Task: estimate the DFT (PBE) result for GeSi2 (I-4m2, #119).
Answer: calculated smallest direct gap 0.615 eV

Q: What does DFT (LDA) give for the (110) surface of FeCoNi2 (Pmmm, #47) (6.0-Å-thick slab)?
A: The total magnetic moment per atom is 1.42 μB/atom.

Q: What does DFT (PBEsol) give for NiPt (R-3m, #166)?
A: The E_form is -0.05 eV/atom.
Experimentally, NiPt (P4/mmm) has a formation enthalpy of -19 kJ/mol (298 K, calorimetry).

Q: What does PBE+D3(BJ) give for TlGaSSe (P3m1, #156)?
A: The unit cell dimension a is 3.848 Å, the unit-cell parameter c is 15.96 Å, the theoretical density is 6.250 g/cc, the average nearest-neighbor distance ⟨dNN⟩ is 2.537 Å and the average interlayer distance d is 7.979 Å.

Task: estimate the hybrid DFT (HSE06) result for Sn_Ge[0] (site 1 of 2) in SnGe2SiO8 (Cmm2, #35) (24-atom supercell).
Answer: calculated widest gap in the density of states around EF 3.543 eV and calculated highest occupied to lowest unoccupied eigenvalue gap 3.543 eV

Q: What does DFT (LDA) give for Pt4SSe4Te3 (Pm) (remark: doubtful: it includes the strain energy of another functional's geometry)?
A: The E_form is -0.10 eV/atom.

Q: What does DFT (r2SCAN) give for RuIr2NiSi8 (Pmmm, #47)?
A: The calculated Eg is 0.00 eV.

Q: What does DFT (PBE) give for tetragonal ZrOS (P4/nmm)?
A: The calculated smallest direct gap is 0.791 eV.

Task: estimate the rev-vdW-DF2 result for a sheet of GeBi2Se2Te2 (R3m, #160) (1 monolayer) (remark: doubtful).
Answer: ionization potential (IP) 6.05 eV

Task: estimate the PW91 result for MgZnGa4O8 (F-43m).
Answer: calculated Eg 2.64 eV
When Zn0.5Mg0.5Ga2O4 (alloy, spinel, Fd-3m) is measured, the optical gap is 4.75 eV (single crystal, 298 K, direct, from α² extrapolation, optical absorption).

Q: What does DFT (LDA) give for the (111) surface of Li3Sb (lithium antimonide) (Pm-3m, #221) (4.7-Å-thick slab)?
A: The electron affinity (EA) is 4.30 eV.
As measured, Li3Sb (hexagonal, P63/mmc) has an electron affinity of 2.9 eV (n-type photocathode).

Task: estimate the MACE-MPA-0 (machine-learned potential) result for Ti5NbN6 (C2/m, #12) (remark: without LO-TO splitting).
Answer: highest phonon wavenumber at q = 0 (without LO–TO splitting) 581 1/cm